First-principles data

tetragonal Ti₂IrRhCo₂Al₂ in P4̄m2
functional: PET-OMat-S (machine-learned potential)
volume: 13.5 Å^3/atom

monoclinic HAlSeO₅ in C2/c, fixed HAlSO₅ cell
functional: hybrid DFT (HSE06)
avg. NN distance rNN: 1.484 Å
mean distance d_avg of the 4 nearest atoms from the Se site: 1.621 Å

Na4AlGaF10 in C2/m, +3.6% shear strain between [100] and [010]
functional: DFT (r2SCAN)
strong-absorption onset (α = 10 μm⁻¹): 7.969 eV
power reflection coefficient at 589 nm: 2.089 %
refractive index at a wavelength of 589 nm: 1.338
extinction coefficient κ (λ = 589 nm): 0.000
refractive index at a wavelength of 193 nm: 1.427
extinction coefficient κ (λ = 193 nm): 0.000

tetragonal NaAlGeSe₄ in I4̄
functional: DFT (PBEsol)
elastic-constant Debye temperature TD: 179.0 K

Ta2MnPd9 in P4/mmm
functional: DFT (r2SCAN)
elastic stiffness constant C13: 153.6 GPa
elastic stiffness constant C33: 274.8 GPa
elastic stiffness constant C44: 109.5 GPa
largest on-site spin moment: 4.441 μ_B
ν (Hill average): 0.305
polycrystalline longitudinal elastic wave velocity vl: 5.022 km s⁻¹

TlNiAlF6 in P312, +3.6% biaxial strain in the (0001) plane, other dimensions held
functional: hybrid DFT (HSE06)
largest on-site spin moment: 1.809 μ_B
energy difference ΔE with respect to the unstrained lattice: 14.38 meV per atom
average of the two in-plane principal stresses (tension taken as positive): 4.301 GPa

rhombohedral TaNb₅C₆ in R32
functional: PET-OMat-S (machine-learned potential)
remark: doubtful: the cells may differ in a second way, such as a distortion that only some of them made, so their differences needn't come from the stated change
ΔEf: -0.39 eV per atom

tetragonal YZr₄O₁₀ in I4/m, [110], [001] shear strain component = +4.5%
functional: PET-OMat-S (machine-learned potential)
energy difference ΔE with respect to the unstrained lattice: 0.453 meV per atom
shear stress component: 1.607 GPa

CuAu-type NbIr, +2% strain along [001], no Poisson relaxation
functional: HSEsol
DOS within ~0.2 eV of EF: 0.627 states/eV per atom
mean magnitude of the group velocity on the Fermi surface: 8.379 10⁵ m/s

monoclinic C₅H₅FAtN in P2₁/m
functional: r²SCAN+D4
remark: without LO-TO splitting
maximum zone-center phonon frequency (no LO-TO splitting): 3242 cm⁻¹

orthorhombic CuC₂N₃ in Cmcm, [001], [100] shear strain component = +1.2%
functional: DD-RSH-CAM
strong-absorption onset (α = 10 μm⁻¹): 5.106 eV
power reflection coefficient at 589 nm: 10.73 %
refractive index at a wavelength of 589 nm: 1.974
extinction coefficient κ (λ = 589 nm): 0.000
refractive index at a wavelength of 193 nm: 2.190
extinction coefficient κ (λ = 193 nm): 0.960

TaNb3C4 in Pm-3m
functional: DFT (r2SCAN)
D_calc: 9.393 g/cm³
avg. NN distance rNN: 2.239 Å
cell length a: 4.477 Å
mean distance d_avg of the 6 nearest atoms from the Nb site: 2.239 Å

monoclinic Co₂Ni₂PtAl₅ in P2/m
functional: DFT (PBEsol)
ΔEf: -0.70 eV per atom

Kr in Fm-3m
functional: rVV10
volume: 42.3 Å^3/atom

Mn2CoIn in F-43m
functional: MACE-MPA-0 (machine-learned potential)
ΔEf: 0.16 eV per atom

α-Al₄SiC₄, at 3 GPa
functional: hybrid DFT (HSE06)
calculated lowest direct band-gap energy E_dir: 2.713 eV
directionally averaged hole effective mass (harmonic mean): 1.031 m_e
experiment: Al4SiC4 (hexagonal wurtzite-type Al4SiC4, P63mc) at ambient pressure: smallest direct gap = 3.2 eV (phase modulated spectroscopic ellipsometry)

trigonal Ni₃Ag₆Sn₂Bi in P3m1
functional: SevenNet-l3i5 (machine-learned potential)
remark: without LO-TO splitting
maximum zone-center phonon frequency (no LO-TO splitting): 234 cm⁻¹

rhombohedral In₇GaP₅Sb₃ in R3m, under biaxial strain of -0.75% in the (0001) plane
functional: HSEsol
energy difference ΔE with respect to the unstrained lattice: 1.292 meV per atom
average of the two in-plane principal stresses (tension taken as positive): -1.023 GPa

triclinic BaSi₇P₁₀ in P1, under biaxial strain of -1.6% in the (001) plane
functional: DFT (PBEsol)
remark: doubtful
electron band mass: 0.31 m_e

Na2US3 in C2/m
functional: MACE-MPA-0+D3(BJ) (machine-learned potential)
ΔEf: -1.46 eV per atom

tetragonal Fe₃GaTl₂ in P4/mmm
functional: WC
remark: doubtful
DOS within ~0.2 eV of EF: 0.998 states/eV per atom
degree of spin polarisation around EF: -68.50 %

trigonal YLuSc₂O₆ in P3̄m1
functional: DFT (PBEsol)
volume: 13.1 Å^3/atom

Sb₂SeS₂, two-dimensional crystal
functional: HSE06@PBE
EA: 4.01 eV

Cs2PdO2 in Immm
functional: MACE-MPA-0 (machine-learned potential)
minimum optical phonon frequency ω_min at the Γ point (imaginary modes negative): 17.68 cm⁻¹